Simulation summary

| compound | symmetry | system | theory | remark | result | lab value |
|---|---|---|---|---|---|---|
| Ga₄AlAs₃Sb₂ | Cm | - | SevenNet-l3i5 (machine-learned potential) | - | mean atomic volume 26.0 Å3/atom | - |
| Na₃AuO₃ | P4₂/mnm | - | PBE0 | - | calculated energy gap 4.46 eV | - |
| Tm4MgHgS8 | F-43m | - | MACE-MPA-0 (machine-learned potential) | - | mean atomic volume 24.8 Å3/atom | - |
| NaCoF₄ | Cmmm | -1.5% biaxial strain in the (001) plane | HSEsol | - | calculated energy gap 3.98 eV | - |
| HfTiV₂O₈ | C222 | on the lattice of HfTiZr2O8 | PBEsol | doubtful | mean density of states in a window of roughly ±0.4 eV centred on EF 0.459 states/eV per atom; spin polarisation of the electronic states near the Fermi level 97.09 % | - |
| potassium iron(II) fluoride | Pm3̄m | - | PBEsol+U | not the ground state | total magnetic moment per atom 0.00 μB per atom | - |
| Li8VO6 | R-3 | - | LDA | - | total magnetic moment per atom 0.07 μB per atom | - |
| ZrPtS₄ | P2/m | - | PBE | - | hole effective mass (harmonic mean over directions) 0.590 mₑ | - |
| AlSc₂N₃ | P3̄m1 | - | PBE | - | softest optical mode frequency at q = 0 (negative if unstable) 176.8 cm^-1 | - |
| ordered MoSe₀.₅Te₁.₅ | P3m1 | -0.75% biaxial strain in the (0001) plane | PET-OMAD-S+D3(BJ) (machine-learned potential) | - | elastic strain energy 1.429 meV/atom; ⟨σ∥⟩ (tension positive) -1.423 GPa | - |
| Ni₃Cu₃Sn₂ | R3̄m | at 2.5 GPa | PBE | - | volume change -1.738 % | - |
| ZnSnO2 | P4mm | - | PBE+D3(BJ) | - | ε(0) 13.0 | - |
| NbSi2C2Sn | Imm2 | at 3 GPa | r²SCAN | - | mean density of states in a window of roughly ±0.2 eV centred on EF 0.420 states/eV per atom | - |
| BaSr2Zr3O9 | P-3m1 | - | rigid-ion Morse (force field) | - | bulk modulus 181 GPa | - |
| Al2PSb | P-4m2 | -2.4% uniaxial strain along [100] | PBE+D3 | - | mean atomic volume 24.4 Å3/atom | - |
| SrCaSn₂O₆ | Fm3̄m | - | PBEsol | - | average electron effective mass 0.21 mₑ | - |
| Mo2Cr3Ge3C | P63/mcm | - | PBE | - | ΔEf 0.04 eV atom⁻¹ | - |
| MgSnO2 | P4mm | on the lattice of CdSnO2 | PBEsol+D3 | doubtful | hole effective mass (harmonic mean over directions) 1.045 mₑ | - |
| CaMnSnO₄ | Imma | +1% uniaxial strain along [100] | LDA | - | mean atomic volume 13.3 Å3/atom | - |
| pyrochlore Y₂Mn₂O₇ | - | -0.75% biaxial strain in the (001) plane | SCAN | - | largest on-site spin moment 2.783 μB | - |
| CdSn₂Zn₃O₆ | Pmm2 | at 6 GPa | PBE+D3 | - | calculated energy gap 0.00 eV | - |
| hexagonal-diamond germanium | P6₃/mmc | +1.2% biaxial strain in the (10-10) plane | PBE | without LO-TO splitting | highest phonon wavenumber at q = 0 (without LO–TO splitting) 274 cm^-1 | unstrained Ge (4-layer polytype, P63/mmc): highest zone-centre phonon = 299 cm⁻¹ (powder, Raman) |
| SrCaZrTiO₆ | P4/n | -2.4% uniaxial strain along [110] | rigid-ion Morse (force field) | - | elastic strain energy 5.573 meV/atom; tension-positive uniaxial stress -6.024 GPa | - |
| cubic perovskite lead zirconate | - | - | r²SCAN | - | calculated energy gap 2.84 eV | - |
| iron aluminate | Fd3̄m | - | PBEsol | - | mean atomic volume 9.6 Å3/atom | volume = 9.69 Å³/atom (diffraction) |
| ordered AlAs₀.₅P₀.₅ | P4̄m2 | -1.5% uniaxial strain along [001] | LDA | - | mean atomic volume 21.1 Å3/atom | - |
| CuMgO₂ | P6̄m2 | - | PBE+D3(BJ) | doubtful | mean density of states in a window of roughly ±0.4 eV centred on EF 0.575 states/eV per atom; spin polarisation of the electronic states near the Fermi level -20.91 % | - |
| ThCr2Si2-type BaRh₂As₂ | I4/mmm | - | AM05 | - | mean atomic volume 20.7 Å3/atom | - |
| Sc₂Ge₂Te₅ | P3m1 | P3m1 order with 36% unlike pairs | rev-vdW-DF2 | - | mean density of states in a window of roughly ±0.4 eV centred on EF 0.239 states/eV per atom; energy relative to the P3̄m1 ordering 3.246 meV/atom | - |
| CdZnSnO4 | Imma | - | PBEsol | - | calculated Eg (direct) 0.200 eV | - |
| B2 ruthenium aluminide | Pm3̄m | at 6 GPa | LDA | without LO-TO splitting | highest phonon wavenumber at q = 0 (without LO–TO splitting) 341 cm^-1 | - |
| C | Ia-3 | - | GW (G₀W₀@PBE) | - | calculated energy gap 3.69 eV | C (diamond, Fd-3m): band gap = 5.5 eV (298 K) |